{"formula": "hexagonal rhenium diboride", "case": "uniaxially strained by -1% along [0001]", "xc": "DFT (PBEsol)", "mean lateral strain ε_lat [%]": 0.149}
{"formula": "wurtzite ZnS", "sg": "P63mc", "case": "-2% biaxial strain in the (0001) plane", "experiment": "unstrained ZnS (F-43m): longitudinal speed of sound = 5.398 km/s (295 K, Voigt-Reuss-Hill average of measured elastic constants); unstrained ZnS (sphalerite, F-43m): transverse speed of sound = 2.56 km/s; unstrained ZnS (zincblende, F-43m): Debye temperature = 339 K (calorimetric, low-temperature limit)", "xc": "DFT (PBEsol)", "vL (polycrystal) [km/s]": 5.549, "transverse wave speed cT in a polycrystalline solid [km/s]": 2.798, "Debye temperature ΘD from the average sound velocity [K]": 352.1}
{"formula": "Ti4C3N", "sg": "#221", "xc": "DFT (PBEsol)", "vL (polycrystal) [km/s]": 10.38, "transverse wave speed cT in a polycrystalline solid [km/s]": 6.354, "Debye temperature ΘD from the average sound velocity [K]": 978.5}
{"formula": "InAlP2", "sg": "#156", "case": "+0.8% (0001) biaxial strain", "xc": "PBE+SOC", "reciprocal of the direction-averaged inverse hole effective mass [m_0]": 0.342}
{"formula": "B2 LuAu", "sg": "#221", "case": "+3% (001) biaxial strain", "xc": "r2SCAN meta-GGA", "ρ0λ within the basal plane [10⁻¹⁶ Ω m²]": 10.63, "ρ0λ along c [10⁻¹⁶ Ω m²]": 11.92, "average in-plane stress (tensile positive) [GPa]": 3.879}
{"formula": "SrMg2Sb2", "sg": "#164", "case": "+1% (0001) biaxial strain", "xc": "HSE06@PBE", "calculated energy gap [eV]": 1.38}
{"formula": "fluorite-type lanthanum dihydride", "case": "-1% (001) biaxial strain", "experiment": "unstrained LaH2 (Fm-3m): volume = 15.09 Å³/atom (diffraction)", "xc": "r2SCAN meta-GGA", "atomic volume [Å³ per atom]": 15.0}
{"formula": "rhombohedral perovskite lanthanum aluminum oxide", "case": "at 2 GPa", "experiment": "LaAlO3 (R-3c) at ambient pressure: thermal conductivity = 9 W/(m K) (295 K), thermal conductivity = 11.5 W/(m K) (295 K, dc heated bar)", "xc": "PET-MAD-S 1.6 (machine-learned potential)", "κl,avg (300 K) [W m-1 K-1]": 11.68, "in-plane (⊥ c) lattice thermal conductivity at 300 K [W m-1 K-1]": 11.20, "phonon thermal conductivity along the c-axis at 300 K [W m-1 K-1]": 12.63, "κl,avg (300 K, no isotope scattering) [W m-1 K-1]": 11.69}
{"formula": "Nb2TaC3", "sg": "#164", "xc": "PET-OMAD-S (machine-learned potential)", "elastic stiffness c44 [GPa]": 179.2, "Poisson's ratio from the Hill-averaged bulk and shear moduli": 0.286, "vL (polycrystal) [km/s]": 6.804, "transverse wave speed cT in a polycrystalline solid [km/s]": 3.726, "Debye temperature ΘD from the average sound velocity [K]": 556.0}
{"formula": "NbC (niobium(IV) carbide)", "sg": "#194", "xc": "SCAN", "DOS within ~0.2 eV of EF [states/eV per atom]": 0.445}
{"formula": "B1 lithium chloride", "experiment": "Poisson's ratio = 0.245 (298 K), longitudinal speed of sound = 5.273 km/s (rock salt, 295 K, Hill average of single-crystal constants, ultrasonic pulse), transverse speed of sound = 3.058 km/s (298 K), Debye temperature = 422 K", "xc": "DFT (PBE)", "Poisson's ratio from the Hill-averaged bulk and shear moduli": 0.236, "vL (polycrystal) [km/s]": 5.349, "transverse wave speed cT in a polycrystalline solid [km/s]": 3.144, "Debye temperature ΘD from the average sound velocity [K]": 403.0}
{"formula": "KO3Cl phase II", "sg": "R3m", "xc": "DFT (PBEsol)", "lowest zone-center optical phonon frequency (negative if imaginary) [1/cm]": 94.13}
{"formula": "SrGaGeH", "sg": "P3m1", "case": "+0.5% biaxial strain in the (0001) plane", "xc": "DFT (PBEsol)", "transverse wave speed cT in a polycrystalline solid [km/s]": 2.862, "Debye temperature ΘD from the average sound velocity [K]": 353.8}
{"formula": "SnGe3O8", "sg": "Immm", "xc": "DFT (PBEsol)", "ρ [g/cm^3]": 6.345, "mean nearest-neighbour distance [Å]": 1.906, "lattice parameter along the a axis [Å]": 5.948, "lattice constant b [Å]": 6.345, "lattice parameter c [Å]": 6.444, "average distance d_avg from Sn to the 6 nearest atoms [Å]": 2.029}
{"formula": "RhNiAg2", "sg": "P4/mmm", "xc": "DFT (PBEsol)", "lowest zone-center optical phonon frequency (negative if imaginary) [1/cm]": 97.17}
{"formula": "wurtzite zinc(II) oxide", "case": "-0.8% (0001) biaxial strain", "experiment": "unstrained ZnO (P63mc): band gap = 3.2 eV (300 K)", "xc": "PBE0@PBE", "calculated direct band gap [eV]": 3.280}